Calculated properties

Crystal	Symmetry	Theory	Result	expt.
CsUO3Cl	P21/m	Boltzmann equation in r²SCAN	direction-averaged lattice contribution to the thermal conductivity at 300 K from Boltzmann transport theory at the r2SCAN level 1.05 W/m-K	-
CaCuSi	P-6m2	r²SCAN+rVV10	D_calc 3.68 g cm⁻³; signed distance to the hull of all other phases (positive above) 22 meV/atom; cohesive energy of the solid 4.14 eV/atom; total density of states (TDOS) at EF 0.46 per eV per atom	-
LiCa3NbN4	P-1	an independent-particle absorption spectrum (r²SCAN, shifted to HSE06's gap)	birefringence at 589 nm 0.135; n(589 nm) 2.43; computed absorption onset relative to the band gap 0.18 eV	-
Na2TlNb3O9	P3c1	DD-r²SCANH with spin-orbit coupling	computed energy gap 2.8 eV	-
Hf2MoB2	Cmmm	isotropic Eliashberg theory in PBEsol	superconducting critical temperature Tc from the isotropic Eliashberg equations 0.4 K	-
Li11Ge2Si2	C2/m	r²SCAN+rVV10	V/N 15 Å³/atom	-
K2TeSe2	Immm	DFT-HSE06	computed energy gap 1.1 eV	-
KAsF6	P-3	r²SCAN+rVV10	V/N 17 Å³/atom	KAsF6 (R-3): volume 14.17 Å³/atom (291 K, diffraction)